r2SCAN run on YSb, (001) thin film, thickness ≈ 9 Å, Lu substituted for the outermost Y finished: workfunction = 4.00 eV
RPBE run on RuAl2 [No. 139], (100) slab, 12.5 Å slab finished: workfunction = 3.91 eV
LDA run on anti-CdCl2-type Y2C, (11-20) slab, 7.2 Å slab finished: workfunction = 2.95 eV [measured: Y2C (R-3m): work function 2.9 eV (polycrystal, photoelectron spectroscopy)]
LDA run on CaFe2PAs [No. 107], (100) slab, 5.7 Å slab (remark: doubtful) finished: workfunction = 4.34 eV
PBE run on PTaC2 [R3m], (11-20) surface, 15.2 Å film finished: workfunction = 3.64 eV
PBEsol run on Ta4VC5 [Immm], (010) surface, 6.6 Å film finished: workfunction = 3.68 eV
PBE run on Ge2SSe, neutral germanium-on-selenium antisite (Ge(Se)) in a sheet, calculated in a cell of 32 atoms (remark: doubtful: the k-mesh, or the interpolation on it, may be too coarse) finished: workfunction = 4.41 eV
PBE run on TiMoN2 [P-3m1], (11-20) surface, 9.9 Å film finished: workfunction = 3.41 eV
PBEsol run on TiRuO4, (010) thin film, film thickness ca. 13 Å, Miller indices {110} in the underlying tetragonal lattice, Se substitution at the outermost O positions finished: workfunction = 5.02 eV
PBEsol run on LaNiZn [No. 189], (10-10) slab, 6.2 Å slab finished: workfunction = 2.76 eV
PBEsol run on RhCo [No. 187], (11-20) slab, 5.2 Å slab finished: workfunction = 4.66 eV
revPBE run on HfZrSi2 [P21/c], (100) surface, 12.2 Å film finished: workfunction = 4.21 eV